PtHfSe2Te2 (space group P2/m) was studied in LDA, where its DOS within ~0.2 eV of E_F equals 0.239 states/eV per atom.
ordered Ta0.6Nb0.4C (space group Cm) (+1.5% uniaxial strain along [001]) was studied in optB88-vdW, where its DOS within ~0.2 eV of E_F equals 0.800 states/eV per atom.
Co2PF (space group R-3m) was studied in r2SCAN, where its DOS within ~0.2 eV of E_F equals 0.664 states/eV per atom and its average band velocity magnitude at E_F equals 2.838 10⁵ m/s.
A sheet of PdTaNbS6 was studied in PBEsol, where its DOS within ~0.2 eV of E_F equals 0.170 states/eV per atom.
Within r2SCAN+rVV10, NbN (niobium(III) nitride) (space group Fm-3m) (on the lattice of ZrN) is found to have a DOS within ~0.2 eV of E_F of 0.537 states/eV per atom and an average band velocity magnitude at E_F of 7.470 10⁵ m/s.
Within LDA, Sb2O3 (antimony sesquioxide) (space group P42/mcm) (remark: doubtful) is found to have a DOS within ~0.2 eV of E_F of 0.127 states/eV per atom.
BaMn2As2 (space group I4/mmm) (-1% biaxial strain in the (001) plane) was studied in LDA (remark: doubtful), where its DOS within ~0.2 eV of E_F equals 0.443 states/eV per atom.
AlSb (aluminium antimonide) (space group I-4m2) was studied in PBEsol+D3(BJ), where its DOS within ~0.2 eV of E_F equals 0.373 states/eV per atom, its average band velocity magnitude at E_F equals 11.94 10⁵ m/s and its relative energy vs. the sphalerite-type polymorph equals 84.81 meV/atom.
Within PBEsol, SnGe7 (space group Amm2) (-2% uniaxial strain along [100]) is found to have a DOS within ~0.2 eV of E_F of 0.056 states/eV per atom, an energy relative to the unstrained structure of 2.924 meV/atom and a uniaxial stress (tension positive) of -1.893 GPa.
CrB-type zirconium monosilicide (-0.75% biaxial strain in the (010) plane) was studied in PBE, where its DOS within ~0.2 eV of E_F equals 0.278 states/eV per atom, its energy relative to the unstrained structure equals 2.088 meV/atom and its average in-plane stress (tensile positive) equals -2.555 GPa.
Ce2CoAgIn (space group Pmc21) was studied in PBE, where its DOS within ~0.2 eV of E_F equals 1.859 states/eV per atom and its maximum spin magnetic moment on a single atom equals 0.136 Bohr magnetons.
cubic Laves phase Al2Lu (space group Fd-3m) (+1.5% biaxial strain in the (001) plane) was studied in PW91, where its DOS within ~0.2 eV of E_F equals 0.591 states/eV per atom.
Within PBEsol, 3C-metallic silver is found to have a DOS within ~0.2 eV of E_F of 0.262 states/eV per atom, an average band velocity magnitude at E_F of 14.21 10⁵ m/s, a G_VRH of 34.89 GPa, a Hill Young's modulus E_H of 95.31 GPa, a stiffness matrix element C11 of 143.2 GPa and a stiffness matrix element C12 of 106.2 GPa. Measurements on Ag (Fm-3m) find a shear modulus of 30 GPa (polycrystal, annealed, commercial purity), a Young's modulus of 82.7 GPa (293 K, isotropic aggregate), a C11 of 124 GPa (single crystal, 300 K) and a C12 of 89.7 GPa (single crystal, 293 K, isothermal).
Within PBEsol, Ta2NbTi2C5 (space group R3m) (-3% uniaxial strain along [1-100]) is found to have a DOS within ~0.2 eV of E_F of 0.290 states/eV per atom, an energy relative to the unstrained structure of 15.52 meV/atom and a uniaxial stress (tension positive) of -15.82 GPa.
Within rVV10, SnCdS2 (space group P4/nmm) (at 2 GPa) is found to have a DOS within ~0.2 eV of E_F of 0.164 states/eV per atom.
Within PBE, LaHg2 (space group P6/mmm) is found to have a DOS within ~0.2 eV of E_F of 0.760 states/eV per atom and an average band velocity magnitude at E_F of 5.089 10⁵ m/s.
Within PBEsol, Co4GeSi (space group P-6m2) is found to have a DOS within ~0.2 eV of E_F of 0.980 states/eV per atom.
orthorhombic tungsten diphosphide (+1% biaxial strain in the (100) plane, other dimensions held) was studied in PBE, where its DOS within ~0.2 eV of E_F equals 0.186 states/eV per atom, its energy relative to the unstrained structure equals 4.273 meV/atom and its average in-plane stress (tensile positive) equals 4.554 GPa.
Within PBE, PbSn2Si5 (space group Cmm2) is found to have a DOS within ~0.2 eV of E_F of 0.085 states/eV per atom.
Within PBE, Al3Pd2La (space group P6/mmm) is found to have a DOS within ~0.2 eV of E_F of 0.473 states/eV per atom.
Within WC, CuAu-type PtNi is found to have a DOS within ~0.2 eV of E_F of 1.595 states/eV per atom, an average band velocity magnitude at E_F of 3.152 10⁵ m/s, a spin polarisation near the Fermi level of -33.79 % and a maximum spin magnetic moment on a single atom of 0.599 Bohr magnetons. In experiments on Ni0.5Pt0.5 (alloy, Fm-3m), the ordered moment is 0.28 μB (for Ni, magnetic diffuse neutron scattering).
Within AM05, fcc platinum monohydride is found to have a DOS within ~0.2 eV of E_F of 0.258 states/eV per atom and an average band velocity magnitude at E_F of 7.437 10⁵ m/s.
rock-salt titanium(III) nitride (space group Fm-3m) (+3% biaxial strain in the (001) plane) was studied in PBE, where its DOS within ~0.2 eV of E_F equals 0.457 states/eV per atom, its average band velocity magnitude at E_F equals 6.624 10⁵ m/s, its energy relative to the unstrained structure equals 31.76 meV/atom and its average in-plane stress (tensile positive) equals 16.16 GPa.
Within r2SCAN, Li3In (space group I4/mmm) is found to have a DOS within ~0.2 eV of E_F of 0.358 states/eV per atom and an average band velocity magnitude at E_F of 7.359 10⁵ m/s.